Within AM05, delta′-NTi₂ (space group I4₁/amd) (+1.5% biaxial strain in the (001) plane, other dimensions held) is found to have a density of states within about 0.2 eV of the Fermi level of 0.444 states/eV per atom, an energy relative to the unstrained cell of 9.334 meV/atom and a mean in-plane stress, positive in tension of 7.339 GPa.
MoReS₄ (space group P6̄m2) was studied in DFT (r2SCAN) (remark: doubtful: it includes the strain energy of another functional's geometry), where its energy of formation equals -0.6 eV per atom.
InN₅Sc₂Y₂ (space group R3m) (-1.5% uniaxial strain along [0001]) was studied in RPBE, where its calculated smallest direct gap equals 1.292 eV.
BGaNP (space group P6̄m2) (+0.8% uniaxial strain along [11-20]) was studied in PBEsol+D3 (remark: doubtful: the gap is so narrow that the bands may be crossed or inverted), where its calculated band gap equals 0.1 eV.
A 2D sheet of ordered MoS₁.₅Se₀.₅ was studied in DFT (r2SCAN), where its ionization potential equals 5.9 eV.
ordered W₀.₂₅Mo₀.₇₅N (space group P6̄m2) (-4.5% uniaxial strain along [0001], other dimensions held) was studied in DFT (PBEsol), where its mean distance to the nearest neighbour equals 2.109 Å, its shortest distance from Mo to its first shell of neighbours equals 2.102 Å and its longest distance from Mo to its first shell of neighbours equals 2.167 Å.
Within PBE+D4, Na₂S (space group Pnma) is found to have an energy of formation of -1.1 eV per atom. Experimentally, Na2S (cubic, Fm-3m) has a formation enthalpy of -372 kJ/mol (298 K).
4H-CSi (+1.5% biaxial strain in the (0001) plane) was studied in SevenNet-0 (machine-learned potential), where its energy relative to the unstrained cell equals 6.903 meV/atom and its mean in-plane stress, positive in tension equals 6.856 GPa.
Within RPBE, AsClGaLi (space group I2₁2₁2₁) is found to have a volume of 25 Å³ per atom.
cubic CsF₃Pb (space group Pm3̄m) (+2% biaxial strain in the (001) plane) was studied in DFT (PBE), where its volume equals 24 Å³ per atom. In experiments on unstrained CsF3Pb (Pm-3m), the volume is 21.77 Å³/atom (diffraction).
Mn6ZnGeC2 (space group P4/mmm) (+1% uniaxial strain along [001]) was studied in DFT-LDA, where its density of states within about 0.2 eV of the Fermi level equals 0.854 states/eV per atom, its spin polarisation near the Fermi level equals -19.38 %, its largest spin moment on one atom equals 1.606 μB, its energy relative to the unstrained cell equals 1.431 meV/atom and its uniaxial stress, positive in tension equals 4.465 GPa.
CNNbZr (space group P4/mmm) (-1% uniaxial strain along [100]) was studied in DFT (PBEsol), where its volume equals 11 Å³ per atom.
Mo₃N₄Ti (space group P2/m) was studied in WC, where its volume equals 10 Å³ per atom.
Al₅AuCu₄ (space group C2/m) was studied in DFT (PBE), where its mean distance from the Au site to its 10 nearest neighbours equals 2.678 Å.
fluorite-type Al₂Cu was studied in DFT-LDA (remark: without LO-TO splitting), where its top optical phonon equals 288 cm⁻¹.
A 2D sheet of SSn (-1.5% biaxial strain in its plane) was studied in HSE06@PBE, where its ionization potential equals 4.8 eV.
Within DFT (PBE), AgCo (space group P6̄m2) is found to have a lattice constant a of 2.709 Å, a lattice constant c of 4.598 Å, a density of 9.475 g/cm³ and a mean distance to the nearest neighbour of 2.709 Å.
Within DFT (PBEsol), Na₂O₃S₃Sb₂ (space group R3) is found to have a volume of 18 Å³ per atom.
BrIn (space group Cmcm) (+2% uniaxial strain along [100]) was studied in r²SCAN+rVV10, where its volume equals 31 Å³ per atom. When unstrained BrIn (Cmcm) is measured, the volume is 32.67 Å³/atom (diffraction).
Within DFT (PBE), Co₂CrGa₁₆Y₄ (space group P4/mmm) is found to have a lattice constant a of 6.066 Å and a lattice constant c of 11.15 Å.
Within optB88-vdW, 2H-Se₂W (remark: without LO-TO splitting) is found to have a top optical phonon of 290 cm⁻¹. In the lab, it shows a highest zone-centre phonon of 310 cm⁻¹ (resonant Raman scattering).
Within PET-MAD-S 1.6 (machine-learned potential), C₅TaTi₄ (space group R3̄m) (-1.5% biaxial strain in the (0001) plane) is found to have an energy relative to the unstrained cell of 7.629 meV/atom and a mean in-plane stress, positive in tension of -7.975 GPa.
fluorite-type CoSi2 (space group Fm-3m) (-2.25% biaxial strain in the (111) plane, other dimensions held) was studied in DFT (PBE), where its density of states within about 0.2 eV of the Fermi level equals 0.333 states/eV per atom, its mean Fermi velocity equals 7.585 10⁵ m/s, its energy relative to the unstrained cell equals 18.35 meV/atom and its mean in-plane stress, positive in tension equals -10.51 GPa.
Within SevenNet-l3i5 (machine-learned potential), Al₃CuLi₂O₆ (space group C2/m) is found to have a shear modulus (Hill average) of 46.94 GPa, a Young's modulus (Hill average) of 119.5 GPa, a Poisson's ratio (Hill average) of 0.273, a longitudinal speed of sound in a polycrystal of 6.263 km/s, a transverse speed of sound in a polycrystal of 3.502 km/s and an elastic Debye temperature of 554.0 K.